## Ga3Co4Mg (P4/mmm)
rVV10 results
remark: without LO-TO splitting
ω_max(Γ): 340 cm^-1

## LiSbS (P2_1/m)
LDA results
remark: without LO-TO splitting
ω_max(Γ): 439 cm^-1

## Zr2BiN (P63/mmc)
SevenNet-0 (machine-learned potential) results
remark: doubtful: it relaxed to a cell whose proportions differ from the given one's by over 8%; without LO-TO splitting
ω_max(Γ): 429 cm^-1

## Si2HfVN4 (R3m)
PET-OMat-S (machine-learned potential) results
remark: without LO-TO splitting
ω_max(Γ): 680 cm^-1

## Ir5Lu2B4 (Fmmm)
PET-OMat-S (machine-learned potential) results
remark: without LO-TO splitting
ω_max(Γ): 816 cm^-1

## CdKCl2Br (P4/mmm)
GGA-PBEsol results
remark: without LO-TO splitting
ω_max(Γ): 253 cm^-1

## CoCr5 (Cmmm)
PET-OMat-S (machine-learned potential) results
remark: without LO-TO splitting
ω_max(Γ): 309 cm^-1

## Pd3Ni2Rh4 (Immm)
MACE-MPA-0 (machine-learned potential) results
remark: without LO-TO splitting
ω_max(Γ): 195 cm^-1

## layered LiCrO2 (R-3m), -1.6% uniaxial strain along [0001]
rigid-ion Morse (force field) results
remark: not the ground state; without LO-TO splitting
ω_max(Γ): 787 cm^-1
lab value: unstrained LiCrO2 (R-3m): highest zone-centre phonon = 589 cm⁻¹ (powder, Raman scattering at ambient conditions)

## NiPdTi2Si4 (Pm)
PET-OMat-S (machine-learned potential) results
remark: without LO-TO splitting
ω_max(Γ): 394 cm^-1

## Zr2Co2Ni (Immm)
MACE-MPA-0 (machine-learned potential) results
remark: without LO-TO splitting
ω_max(Γ): 232 cm^-1

## Pt6NiCo (I4/mmm)
MACE-MPA-0 (machine-learned potential) results
remark: without LO-TO splitting
ω_max(Γ): 226 cm^-1